## GeSi3 in P3m1
GGA-PBEsol results
volume: 21 Å³/atom

## fluorite CdF2 in Fm-3m, at 5 GPa
WC results
volume: 13 Å³/atom
experiment: CdF2 (Fm-3m) at ambient pressure: volume = 13.03 Å³/atom (diffraction)

## zinc-blende GaSb in F-43m
GGA-PBE results
volume: 30 Å³/atom

## BaB2H2 in P-3m1
GGA-PBE results
volume: 11 Å³/atom

## zinc blende aluminum arsenide in F-43m, ε_biax = -2% in the (111) plane
GFN1-xTB (tight binding) results
volume: 21 Å³/atom
experiment: unstrained AlAs (F-43m): volume = 22.67 Å³/atom (diffraction)

## L12 TiPd3 in Pm-3m, +0.8% uniaxial strain along [001]
vdW-DF-cx results
volume: 15 Å³/atom
experiment: unstrained TiPd3 (Pm-3m): volume = 13.94 Å³/atom (diffraction)

## hcp rhenium in P6_3/mmc, ε_biax = -1.5% in the (10-10) plane
PET-MAD-S 1.6 (machine-learned potential) results
volume: 14 Å³/atom
experiment: unstrained Re (P63/mmc): volume = 14.71 Å³/atom (diffraction)

## TiTaMo2 in P4mm
r2SCAN meta-GGA results
volume: 16 Å³/atom

## SiC (silicon carbide) in P3m1
r2SCAN+D4 results
volume: 11 Å³/atom
experiment: SiC (R3m): volume = 10.33 Å³/atom (diffraction)

## rock salt barium telluride in Fm-3m, ε_biax = +1% in the (110) plane
DFT-LDA results
volume: 41 Å³/atom
experiment: unstrained BaTe (Fm-3m): volume = 42.62 Å³/atom (diffraction)

## rutile germanium dioxide, ε_biax = +3% in the (001) plane
GGA-PBEsol results
volume: 10 Å³/atom
experiment: unstrained GeO2 (P42/mnm): volume = 9.21 Å³/atom (diffraction)

## rhombohedral antimony in R-3m, external pressure of 2 GPa
PET-OMAD-S (machine-learned potential) results
volume: 28 Å³/atom
experiment: Sb (R-3m) at ambient pressure: volume = 30.21 Å³/atom (299 K, diffraction)